Q: What does GGA-PBE give for CuPt-ordered GaAlAs2 (R3m) (+3% uniaxial strain along [1-100], other dimensions held)?
A: The mean nearest-neighbour distance is 2.503 Å, the shortest Ga–neighbor distance in the first coordination shell is 2.513 Å and the first-shell Ga bond distance (max.) is 2.544 Å.

Q: What does DFT-LDA give for monoclinic MgPbGe₂N₄ (Cm) (remark: doubtful: it includes the strain energy of another functional's geometry)?
A: The ΔH_f is -0.4 eV/atom.

Q: What does SCAN give for orthorhombic C₃Si₅ (Cmm2)?
A: The DOS within ~0.2 eV of E_F is 0.339 states/eV per atom.

Q: What does TPSS give for rhombohedral Li₂TiMoO₆ (R3̄) (remark: doubtful: it includes the strain energy of another functional's geometry)?
A: The ΔH_f is -2.3 eV/atom.

Q: What does GGA-PBE give for antifluorite Mg₂Pb (-2% strain applied along the [110] axis)?
A: The atomic volume is 28 Å^3/atom.
When unstrained Mg2Pb (Fm-3m) is measured, the volume is 26.62 Å³/atom (diffraction).

Q: What does PBE+rVV10L give for cubic AgBr (Fm3̄m) (keeping the AgCl lattice) (remark: without LO-TO splitting)?
A: The highest optical phonon frequency at Γ is 122 1/cm.
Experiment gives unstrained AgBr (NaCl structure, Fm-3m) a zone-centre TO phonon of 2.37 THz.

Task: estimate the GGA-PBEsol result for Ba2TiSbS6 (P-3m1).
Answer: computed VBM–CBM gap 0.0 eV

Q: What does GGA-PBE give for C15 Be₂Ta?
A: The atomic volume is 12 Å^3/atom.

Q: What does r²SCAN give for monoclinic MgZnAl₄O₈ (Cm)?
A: The shortest Al–neighbor distance in the first coordination shell is 1.763 Å and the first-shell Al bond distance (max.) is 2.007 Å.

Task: estimate the GGA-PBEsol result for orthorhombic Sn₃HfO₈ (Pmmm).
Answer: ΔH_f -2.2 eV/atom

Q: What does rev-vdW-DF2 give for monoclinic Sn₈SSe₄Te₃ (Pm)?
A: The computed minimum direct energy gap is 0.553 eV.

Q: What does GGA-PBEsol give for orthorhombic ZrSiO₄ (Cmmm) (remark: without LO-TO splitting)?
A: The highest optical phonon frequency at Γ is 834 1/cm.
Experiment gives ZrSiO4 (zircon, tetragonal, I41/amd) a highest zone-centre phonon of 1008 cm⁻¹ (Raman spectroscopy).